r2SCAN gives K2LiRuH6 (P-3m1) a formation energy of -0.30 eV per atom.
r2SCAN+DMFT at 600 K with a fixed double counting predicts that Pr2CoC (Immm) (remark: 4f levels left out) has a magnetic ions' share of the states at the poorer edge of the gap by DMFT, taken as 0 if there is no gap or a wide band sets it of 0.00 %.
r2SCAN gives HfNb2H4 (I41/a) a bulk modulus of 169 GPa.
r2SCAN+rVV10 gives the (22-1) face of P (C2/m) a surface energy of 0.15 J/m².
PBEsol predicts that chalcopyrite TlCuSe2 has a bulk modulus of 57 GPa.
GW (G0W0 from HSE06) gives Zn4O3S (I-42m) a calculated band gap of 3.09 eV.
r2SCAN predicts that FeAl (P4/mmm) has a bulk modulus of 141 GPa. Experimentally, FeAl (Pm-3m) has a bulk modulus of 138 GPa (298 K, isothermal).
r2SCAN predicts that the (01-12) face of Ti5Al2C3 (R-3m) has a surface energy of 2.10 J/m².
r2SCAN predicts that Mg2NbN3 (C2/c) has a volume of 12.2 Å³ per atom.
r2SCAN gives Fe3Co7 (C2/m) a bulk modulus of 201 GPa.
r2SCAN predicts that Mn3CuAl4 (Pmmm) has a magnetic moment of 0.00 μB per atom.
r2SCAN+rVV10 predicts that the (100) face of galena (PbS) (Fm-3m) has an ionization energy of 4.40 eV. In experiments on PbS (Fm-3m), the ionisation energy is 5 eV (photoemission threshold).
the RPA on formation and cohesion (on r2SCAN's orbitals) gives YMnNi4 (F-43m) (remark: from α-Mn) a formation energy by the RPA of -0.338 eV per atom.
the RPA on the spins' coupling (on r2SCAN+U's orbitals) gives Ca2VO3 (P-3m1) a lead of parallel spins by the RPA of -85 meV per magnetic atom.
r2SCAN gives Rb4HgS3 (Cc) a density of 3.68 g/cm³, an energy above competing phases of 46 meV/atom and a cohesive energy of 2.59 eV/atom.
DD-r2SCANH with spin-orbit coupling predicts that AgCu2PSe4 (I-42m) has an excess of the least direct gap over the band gap by DD-r2SCANH of 0.00 eV.
HSE06 gives Li2GeTeO6 (R3) a calculated least direct gap of 5.47 eV and a calculated band gap with spin-orbit coupling of 5.26 eV. Experiment gives it a band gap of 4.65 eV (powder, diffuse reflectance).
HSE06 predicts that Ba2CuTeO6 (I4/mmm) has a formation energy of -1.85 eV per atom.
HSE06 predicts that HfVF6 (Fm-3m) has a volume of 17.0 Å³ per atom. As measured, it has a volume of 16.25 Å³/atom (diffraction).
HSE06 gives SiTe2 (P21/c) a calculated band gap of 1.35 eV.
r2SCAN predicts that Heusler Pd2HfAl has a volume of 16.3 Å³ per atom.
r2SCAN predicts that PbMg2F6 (P-31m) has a volume of 13.9 Å³ per atom.
r2SCAN+U gives NiTeO3 (Pnma) a formation energy of -1.18 eV per atom.
HSE06 gives Al(IO3)3 (P63) a calculated least direct gap of 5.04 eV and a calculated band gap with spin-orbit coupling of 4.85 eV.